First-principles data

When Al3Ga3Zn2 [C2/m] is calculated with MACE-MPA-0 (machine-learned potential), the mean atomic volume is 17 Å^3/atom.

We ran DFT (PBEsol) on AuPd2Zn [P4/mmm] and found that its mean atomic volume is 15 Å^3/atom.

When MgTe3Zn2 [I-4m2] is calculated with r2SCAN+D4, the mean atomic volume is 30 Å^3/atom.

We ran PBEsol+U on MgZnTi2O6 [R3] and found that its mean atomic volume is 10 Å^3/atom.

We ran r2SCAN meta-GGA on SrCa7N4H4 [R3m] and found that its mean atomic volume is 16 Å^3/atom.

We ran r2SCAN+D3(BJ) on S6Se2TaW3 [P-6m2] and found that its mean atomic volume is 19 Å^3/atom.

When CdS2SeZn2 [R3m] is calculated with HSE06 hybrid DFT, the mean atomic volume is 23 Å^3/atom.

We ran r2SCAN meta-GGA on BaGeMg [P2_13] and found that its mean atomic volume is 32 Å^3/atom. In experiments on BaGeMg (P4/nmm), the volume is 28.42 Å³/atom (diffraction).

When P6Pt4Sr [C2/c] is calculated with r2SCAN meta-GGA, the mean atomic volume is 17 Å^3/atom.

We ran DFT-LDA on Sc2FeSiGe [C2/m] and found that its mean atomic volume is 16 Å^3/atom.

We ran PET-MAD-S 1.6 (machine-learned potential) on AuRbSe [Cmcm] and found that its mean atomic volume is 33 Å^3/atom. When it is measured, the volume is 31.76 Å³/atom (diffraction).

When Mg2Pd9W [P4/mmm] is calculated with HISS, the mean atomic volume is 15 Å^3/atom.

We ran r2SCAN+D3(BJ) on BaIPb [R-3m] and found that its mean atomic volume is 44 Å^3/atom.

When GaAl2As3 [Pmn21] is calculated with DFT (PBEsol), the mean atomic volume is 23 Å^3/atom.

We ran r2SCAN meta-GGA on AgAuIn2Te4 [Fmm2] and found that its mean atomic volume is 34 Å^3/atom.

We ran EAM (force field) on Zr5Al3 [I4/mcm] and found that its mean atomic volume is 22 Å^3/atom.

When AlGaHf2Pt12 [I4/mmm] is calculated with r2SCAN+SOC, the mean atomic volume is 15 Å^3/atom.

We ran r2SCAN meta-GGA on CrCsTe2 [C2/m] and found that its mean atomic volume is 33 Å^3/atom.

When Cu4Hf3In4Pd4Zr [P-43m] is calculated with DFT (PBEsol), the mean atomic volume is 17 Å^3/atom.

When WCo2Ni [I4/mmm] is calculated with DFT-LDA, the mean atomic volume is 11 Å^3/atom.

We ran r2SCAN+SOC on Ge8Hf2Pd4TiZr [I4mm] and found that its mean atomic volume is 17 Å^3/atom.

We ran HSE06 hybrid DFT on CdHgMg4Se8Zn2 [Pm] and found that its mean atomic volume is 26 Å^3/atom.

When Fe4Co [P-3m1] is calculated with DFT (PBEsol), the mean atomic volume is 10 Å^3/atom.

When Cd2MgO3 [Cmc2_1] is calculated with r2SCAN meta-GGA, the mean atomic volume is 15 Å^3/atom.